DFT results

Compound	Symmetry	System	measured	Theory	Remark	Result
Nb3PtSi4	Pm	-	-	MACE-MPA-0 (machine-learned potential)	-	bulk modulus 171 GPa
InScPI	P4mm	P = 3 GPa	-	rev-vdW-DF2	-	density 5.605 g/cm³; mean distance to the nearest neighbour 2.927 Å; shortest distance from I to its first shell of neighbours 3.198 Å; longest distance from I to its first shell of neighbours 3.198 Å; change in volume -21.51 %
ZrRuN2	P-3m1	-	-	r2SCAN	-	density of states within about 0.2 eV of the Fermi level 0.557 states/eV per atom
fcc platinum	-	-	bulk modulus 277 GPa (equation of state from compression to 100 GPa)	PBE	-	bulk modulus 257 GPa
Ge2Ga2O5	P-3m1	-	-	HSE06	-	calculated band gap 1.41 eV
Ti3Cu2Al	Pmmn	uniaxial [010] strain of +1.6%	-	LDA	-	volume 14.1 Å³/atom
LaReFe9Co2	Imm2	-	-	PBE	-	lattice constant a 4.652 Å; lattice constant b 8.600 Å; lattice constant c 8.627 Å
rutile vanadium dioxide	-	rutile-type starting structure	-	PBEsol	-	density of states within about 0.4 eV of the Fermi level 0.555 states/eV per atom; spin polarisation near the Fermi level 78.67 %; largest spin moment on one atom 1.033 μB
Sr2SnPbO6	P4/mmm	-	-	PBEsol	-	density 6.942 g/cm³; mean distance to the nearest neighbour 2.218 Å; lattice constant a 4.147 Å; lattice constant c 8.307 Å; mean distance from the Sn site to its 6 nearest neighbours 2.053 Å
ordered SnS1.5Se0.5	Imm2	uniaxial [100] strain of +2.4%	-	PBEsol	-	electron effective mass 0.38 m_e
delafossite CuInO2	R-3m	-1% biaxial strain in the (0001) plane	-	PET-OMat-S (machine-learned potential)	-	lowest optical phonon at the zone centre (negative if imaginary) 122.2 cm⁻¹
ZrGe2SiO8	P3	-	-	PBE	-	formation energy -2.30 eV/atom
SnGe2Si3N8	Pm	-	-	r2SCAN0	-	calculated band gap 4.96 eV
TaHfCN	P3m1	constrained to the TaNbCN lattice	-	SCAN	-	calculated band gap 0.00 eV
Ge5Si2C	P3m1	-	-	GFN1-xTB (tight binding)	-	volume 20.9 Å³/atom
CSi7	Pm	uniaxial [100] strain of -1.5%	-	r2SCAN	-	longest distance from C to its first shell of neighbours 2.092 Å; mean transverse strain 0.207 %
HfZrGe2O8	C2/m	-	-	MACE-MPA-0 (machine-learned potential)	-	lowest optical phonon at the zone centre (negative if imaginary) 64.52 cm⁻¹
Y2SiGeO7	Cm	uniaxial [010] strain of -2%	-	r2SCAN	-	energy relative to the unstrained cell 1.729 meV/atom; uniaxial stress, positive in tension -1.835 GPa
ordered Hf0.5Zr0.5O2	P-4m2	(001) in-plane biaxial strain of -2.25%	-	PET-MAD-S 1.6 (machine-learned potential)	-	volume 10.8 Å³/atom
InGaN2	P3m1	at 4 GPa	-	PBE	without LO-TO splitting	highest zone-center phonon 646 cm-1
β-gallium nitride	-	P = 3 GPa	GaN (zincblende, F-43m) at ambient pressure: band gap 3.24 eV (300 K, direct)	GW (G₀W₀@PBE)	-	calculated band gap 2.59 eV
ordered IrGe0.5Si0.5	Pmn2_1	-	-	revPBE	-	density of states within about 0.2 eV of the Fermi level 0.472 states/eV per atom
AgNiF4	Cmmm	-	-	WC	-	magnetic moment 0.19 μB/atom
Sr2TiMoO6	I4/m	-	-	r2SCAN	doubtful	volume 12.3 Å³/atom
tin selenide (SnSe)	-	free-standing 2D crystal	-	revPBE	-	calculated band gap 1.13 eV
NiRhAsBi	P3m1	-	-	PET-OMat-S (machine-learned potential)	-	formation energy -0.13 eV/atom
In2GaAlSe6	R3	-	-	MACE-MPA-0 (machine-learned potential)	-	shear modulus (Hill average) 14.40 GPa; Young's modulus (Hill average) 40.04 GPa; elastic constant C11 94.10 GPa; elastic constant C12 61.27 GPa; elastic constant C13 37.89 GPa; elastic constant C33 91.21 GPa
ZrTiNb2Si4	Pmm2	-	-	revTPSS	-	density of states within about 0.2 eV of the Fermi level 0.496 states/eV per atom
3R-MoS2	R3m	-	MoS2 (P63/mmc): formation enthalpy -65.8 kcal/mol (298 K)	PBE	doubtful: it includes the strain energy of another functional's geometry	formation energy -0.86 eV/atom
YInGa6N8	C2/m	-	-	PBE0+D3(BJ)	-	calculated smallest direct gap 1.885 eV
CaBi2Pb	P4/mmm	-	-	PBEsol	doubtful	mean Fermi velocity 6.822 10⁵ m/s
Sr3MgNi4O8	Pmmm	-	-	PBE+U	-	volume 13.1 Å³/atom